Simulation summary

According to HSE06 hybrid DFT, In2ZrCl6 in P-3m1 has a theoretical smallest valence-to-conduction band gap at the same k-point of 3.831 eV.

At the HSE06 hybrid DFT level, ZnAuAgSiS4 in No. 82 (ε_biax = +2% in the (001) plane) shows a theoretical smallest valence-to-conduction band gap at the same k-point of 1.881 eV, a strain energy of 3.558 meV atom⁻¹ and a mean in-plane stress (negative in compression) of 1.403 GPa.

At the HSE06 hybrid DFT level, PbHg6Te7 in R3m shows a theoretical smallest valence-to-conduction band gap at the same k-point of 0.340 eV.

Experiment gives unstrained InN (P63mc) a band gap of 0.7 eV (photoluminescence). At the PBE0 level, wurtzite InN in P63mc (+2.25% biaxial strain in the (0001) plane, other dimensions held) (remark: doubtful: the step to a band edge, which was taken from another method's bands, may not hold here) shows a theoretical smallest valence-to-conduction band gap at the same k-point of 1.012 eV.

At the HSE06 hybrid DFT level, Ba2PbAsBi in No. 36 (using the Ba2HgAsBi cell parameters) shows a theoretical smallest valence-to-conduction band gap at the same k-point of 0.642 eV.

According to rVV10, PbSnBe2As4 in No. 82 (remark: doubtful: the gap is so narrow that the bands may be crossed or inverted) has a theoretical smallest valence-to-conduction band gap at the same k-point of 0.281 eV.

As measured, unstrained CuAlSe2 (I-42d) has a band gap of 2.67 eV (direct). According to HSE06 hybrid DFT, chalcopyrite copper aluminium diselenide (ε_biax = +1.5% in the (100) plane) has a theoretical smallest valence-to-conduction band gap at the same k-point of 2.247 eV, a hole conductivity effective mass (directional harmonic mean) of 0.491 mₑ, a strain energy of 2.348 meV atom⁻¹ and a mean in-plane stress (negative in compression) of 1.216 GPa.

According to B1WC, InAuGeS4 in No. 82 (using the AgInGeS4 cell parameters) has a theoretical smallest valence-to-conduction band gap at the same k-point of 2.070 eV.

According to HSE06+D3(BJ), C4H10N12O8 in No. 15 has a theoretical smallest valence-to-conduction band gap at the same k-point of 4.578 eV and a hole conductivity effective mass (directional harmonic mean) of 2.192 mₑ.

According to vdW-DF, Sc4Se3Te3 in No. 166 (+1.5% (0001) biaxial strain, out-of-plane dimension fixed) has a theoretical smallest valence-to-conduction band gap at the same k-point of 1.081 eV.

According to DD-r2SCANH, Hg2BeTe3 in No. 36 has a theoretical smallest valence-to-conduction band gap at the same k-point of 1.055 eV and a median photon energy of the optical transitions of 3.774 eV.

According to DD-r2SCANH, C8H16N2O8S2 in P-1 (at 3 GPa) has a theoretical smallest valence-to-conduction band gap at the same k-point of 6.332 eV.

According to DFT (PBEsol), Na2TlNbO4 in I-42m has a theoretical smallest valence-to-conduction band gap at the same k-point of 3.517 eV.

According to r2SCAN meta-GGA, GeGa2S4 in No. 12 has a theoretical smallest valence-to-conduction band gap at the same k-point of 0.903 eV.

At the DFT (PBEsol) level, AuBiTe in C2/c (+2.4% biaxial strain in the (001) plane, other dimensions held) shows a theoretical smallest valence-to-conduction band gap at the same k-point of 0.413 eV.

At the HSE06 hybrid DFT level, BS (boron monosulfide) in No. 42 shows a theoretical smallest valence-to-conduction band gap at the same k-point of 4.205 eV and a median photon energy of the optical transitions of 8.254 eV.

According to r2SCAN0, YAgS2O8 in No. 12 has a theoretical smallest valence-to-conduction band gap at the same k-point of 6.700 eV and a median photon energy of the optical transitions of 14.59 eV.

At the HSE06+D3(BJ) level, SnSi3As4S4 in P1 shows a theoretical smallest valence-to-conduction band gap at the same k-point of 1.911 eV.

According to HSE06 hybrid DFT, CaSrF4 in No. 123 (ε_biax = -1% in the (001) plane) has a theoretical smallest valence-to-conduction band gap at the same k-point of 9.110 eV, a strain energy of 1.488 meV atom⁻¹ and a mean in-plane stress (negative in compression) of -1.598 GPa.

According to DD-RSH-CAM, InVO4 (indium orthovanadate) in No. 63 has a theoretical smallest valence-to-conduction band gap at the same k-point of 6.571 eV.

At the DFT (PBEsol) level, TlBiF6 in No. 148 (remark: doubtful: it relaxed to a cell whose proportions differ from the given one's by over 8%) shows a theoretical smallest valence-to-conduction band gap at the same k-point of 2.942 eV.

At the HSE06+D3 level, Bi4As2Se3 in No. 164 shows a theoretical smallest valence-to-conduction band gap at the same k-point of 0.744 eV.

According to GW (G0W0 from r2SCAN), In3B2As4Sb in Cm has a theoretical smallest valence-to-conduction band gap at the same k-point of 0.511 eV.

When unstrained CuInS2 (tetragonal, I-42d) is measured, the band gap is 1.5 eV (direct). According to GW (G0W0 from HSE06), CuAu-ordered copper indium disulfide in No. 115 (ε_biax = -0.8% in the (001) plane) has a theoretical smallest valence-to-conduction band gap at the same k-point of 1.028 eV and a median photon energy of the optical transitions of 5.666 eV.

According to HSE06 hybrid DFT, Al2Rb2Se3S in No. 6 has a theoretical smallest valence-to-conduction band gap at the same k-point of 3.943 eV and a median photon energy of the optical transitions of 7.442 eV.

According to DFT-LDA, PtSrBr6 in No. 166 has a theoretical smallest valence-to-conduction band gap at the same k-point of 0.812 eV.

At the HSE06+D3(BJ) level, InLuS3 in No. 36 shows a theoretical smallest valence-to-conduction band gap at the same k-point of 2.949 eV.

According to evGW0@r2SCAN, Mo3S5Se in No. 146 has a theoretical smallest valence-to-conduction band gap at the same k-point of 0.929 eV.

At the HSE06@PBE level, Cd4SeTeS2 in No. 38 (+1.6% (100) biaxial strain, out-of-plane dimension fixed) shows a theoretical smallest valence-to-conduction band gap at the same k-point of 0.928 eV.

At the vdW-DF-cx level, As2SSe2 in No. 12 (at 1 GPa) shows a theoretical smallest valence-to-conduction band gap at the same k-point of 0.641 eV.

At the HSE06 hybrid DFT level, AlIn7Sb8 in No. 38 (uniaxially strained by -3% along [010]) shows a theoretical smallest valence-to-conduction band gap at the same k-point of 0.432 eV, a strain energy of 6.710 meV atom⁻¹ and a σ (uniaxial, tension positive) of -2.112 GPa.

According to RS-DDH, C6H18Cl4P2Si in No. 14 (at 0.5 GPa) has a theoretical smallest valence-to-conduction band gap at the same k-point of 7.127 eV.